{"formula": "Zr", "sg": "Fm-3m", "case": "(001) surface, 6.7 Å film", "expt.": "Zr (α (hcp), P63/mmc): mean surface energy 1.9 J/m²", "xc": "r2SCAN meta-GGA", "surface energy [J/m²]": 1.51}
{"formula": "Mo1 S8 W3", "sg": "#160", "case": "2D sheet, 1 layer", "xc": "PBE+D3(BJ)", "electron affinity (EA) [eV]": 3.88}
{"formula": "Al3 As2 P1", "sg": "#119", "case": "neutral As monovacancy, 54-atom cell, from the pure elements", "xc": "PET-OMat-S (machine-learned potential)", "formation energy E_f [eV]": 3.67}
{"formula": "rhombohedral MoS2", "case": "2D sheet, 4 layers", "expt.": "MoS2 (P63/mmc): electron affinity 4 eV", "xc": "vdW-DF2", "remark": "doubtful", "electron affinity (EA) [eV]": 4.96}
{"formula": "Mg6Cu16Si7-type Hf6Ni16Ge7", "case": "substitutional In on the Ge site (site 2 of 2), 1 in 7", "xc": "DFT (PBE)", "DOS near EF (about ±0.4 eV) [states/eV per atom]": 0.617}
{"formula": "CsCNS", "case": "(100) film, about 8 Å thick, with Se for the outermost S", "xc": "PBE+D3(BJ)", "E_vac − E_VBM [eV]": 5.27}
{"formula": "Cu3TaSeS3", "sg": "R3m", "xc": "PET-OMat-S+D3(BJ) (machine-learned potential)", "vt (polycrystal) [km s⁻¹]": 2.177, "elastic-constant Debye temperature TD [K]": 264.7}
{"formula": "Pr1 Si2 Zn3", "sg": "#191", "xc": "PW91", "remark": "doubtful: the run may have ended in a false, metastable or unconverged electronic or spin state", "DOS near EF (about ±0.4 eV) [states/eV per atom]": 1.084, "DOS spin polarization near EF [%]": 60.77, "largest on-site spin moment [μB]": 2.443}
{"formula": "Bi3 Br4 S4 Sb1", "sg": "#6", "xc": "PBE+D3(BJ)", "conduction-band effective mass [mₑ]": 0.39}
{"formula": "InSbSe3", "sg": "R3m", "case": "sheet, 2 layers", "xc": "PBE+D3(BJ)", "conduction-band effective mass [mₑ]": 0.17}
{"formula": "C1 N2 Ti3", "sg": "#164", "xc": "DFT (PBE)", "lattice parameter a [Å]": 3.023, "c [Å]": 7.408}
{"formula": "Al2 In3 P5", "sg": "#160", "case": "(11-20) facet, 4.1 Å film", "expt.": "Al2 In3 P5 (alloy, P63mc): band gap 2.23 eV (nanostructure, 300 K, photoluminescence)", "xc": "DFT (PBEsol)", "theoretical min. direct gap [eV]": 2.050}
{"formula": "α-KHF2", "sg": "#140", "case": "(100) facet, 5.6 Å film", "xc": "PET-MAD-S 1.6 (machine-learned potential)", "surface energy [J/m²]": 0.28}
{"formula": "Al3 N4 Y1", "sg": "#65", "xc": "DFT (PBEsol)", "GH [GPa]": 148.2, "isotropic Young's modulus in the Voigt–Reuss–Hill (VRH) scheme [GPa]": 363.6, "VRH Poisson's ratio": 0.226, "speed of sound (longitudinal, polycrystalline) [km s⁻¹]": 9.421, "vt (polycrystal) [km s⁻¹]": 5.604, "elastic-constant Debye temperature TD [K]": 859.4}
{"formula": "Mo1 Se2 Te2 W1", "sg": "#156", "case": "neutral antisite W on the Te sublattice (next to 3 Mo), 24-atom cell", "xc": "rev-vdW-DF2", "average displacement of first-nearest-neighbor atoms away from the defect site [Å]": -0.188, "maximum host-atom displacement [Å]": 0.204}
{"formula": "CdHgSSe", "sg": "P3m1", "case": "As substituting for Se, 1 in 9", "xc": "DFT (PBEsol)", "remark": "doubtful", "total spin magnetic moment of the cell [μB]": 0.468, "largest on-site spin moment [μB]": 0.067}